Calculated properties

Hf₂MnIr [R3̄m, #166] by DFT (r2SCAN) -> magnetization M 0.69 μB/atom
Na₃AgS₂ [Ibam, #72] by DFT (PBE) -> cell volume per atom 23.8 A^3/atom; vs experiment: volume = 23.06 Å³/atom (diffraction)
LiNi3SiB [P6/mmm] by DFT (r2SCAN) -> calculated density 5.42 g/cc, crystal binding energy relative to isolated atoms 4.79 eV/atom, density of states at the Fermi level 0.297 per eV per atom
orthorhombic germanium selenide by r2SCAN+rVV10 -> ΔH_f -0.21 eV/atom; vs experiment: formation enthalpy = -50.3 kJ/mol (298.15 K, fluorine combustion calorimetry)
NaNiF₃ (sodium nickel fluoride) [Cmcm, #63], element: Na by DFT (r2SCAN) -> energy above hull (E_hull) of the Na-free host framework 80 meV per atom
BaAl₂Se₄ [I422, #97] by r2SCAN+rVV10 -> cell volume per atom 28.5 A^3/atom
NiBO₃ [R3̄, #148] by DFT (PBE) -> cell volume per atom 8.5 A^3/atom
UPtGa [P6̄2m, #189] by DFT (r2SCAN) -> magnetization M 0.00 μB/atom; vs experiment: saturation moment per atom = 0.4 μB (Fe2P type, polycrystal, 4.2 K, spontaneous moment)